Crystal & Symmetry & System & Functional & Remark & Result & expt. \\
\hline
trigonal Pt3Se5Te & P3m1, trigonal & under biaxial strain of +1.6% in the (0001) plane & r2SCAN+D3(BJ) & - & lattice parameter along the a axis 3.850 Å; unit-cell parameter c 14.99 Å; mass density 9.556 g cm⁻³; average nearest-neighbor distance 2.558 Å; minimum first-shell distance around Pt 2.541 Å; maximum distance from Pt to its first-shell neighbors 2.629 Å & - \\
tetragonal Ag6InSn & P4/mmm, tetragonal & under biaxial strain of +1.5% in the (001) plane & DFT (PBEsol) & doubtful & electronic density of states near the Fermi level (within about 0.2 eV) 0.328 states/eV per atom & - \\
orthorhombic GeSiTaTi & Pmm2, orthorhombic & - & DFT (PBE) & doubtful: it includes the strain energy of another functional's geometry & ΔH_f -0.3 eV atom⁻¹ & - \\
tetragonal O8SiSnZn4 & I-4, tetragonal & under biaxial strain of -1.5% in the (110) plane & DFT (PBEsol) & - & unit-cell parameter c 6.642 Å; mass density 5.247 g cm⁻³; average nearest-neighbor distance 1.830 Å; minimum first-shell distance around Zn 1.920 Å; maximum distance from Zn to its first-shell neighbors 1.993 Å; strain perpendicular to the (110) plane 1.531 % & - \\
α-rubidium tetrafluoroaluminate & P4/mbm, tetragonal & - & PET-MAD-S 1.6 (machine-learned potential) & - & volume 14 Å³ per atom & volume = 13.74 Å³/atom (diffraction) \\
NbW3S8 & Pmm2 & +0.5% biaxial strain in the (010) plane & GFN1-xTB (tight binding) & - & electronic density of states near the Fermi level (within about 0.4 eV) 0.312 states/eV per atom; E_strain 0.656 meV per atom; average in-plane normal stress (+ tensile, − compressive) 1.022 GPa & - \\
trigonal ordered Ge0.375Si0.625 & P3m1, trigonal & - & GW (G₀W₀@PBE) & - & theoretical minimum direct band gap 1.162 eV & - \\
orthorhombic Ag3Co3Fe2 & Pmmm, orthorhombic & - & MACE-MPA-0 (machine-learned potential) & - & softest optical mode frequency at q = 0 (negative if unstable) 91.36 cm⁻¹ & - \\
trigonal Ga3InSe2Te2 & P3m1, trigonal & under biaxial strain of -1% in the (0001) plane & PBE+D3(BJ) & - & strain perpendicular to the (0001) plane 0.683 % & - \\
orthorhombic ordered Mo0.5W0.5O3 & Amm2, orthorhombic & - & DFT (PBE) & - & volume 14 Å³ per atom & - \\
monoclinic Al2CdSe2Te2 & C2, monoclinic & under biaxial strain of +1.5% in the (001) plane & HSE06@PBE & - & theoretical bandgap energy 2.3 eV & - \\
hexagonal gallium nitride & - & uniaxial strain ∥ [0001]: +2%, transverse dimensions constant & DFT (PBE) & - & E_strain 5.163 meV per atom; uniaxial stress (tension positive) 6.789 GPa & - \\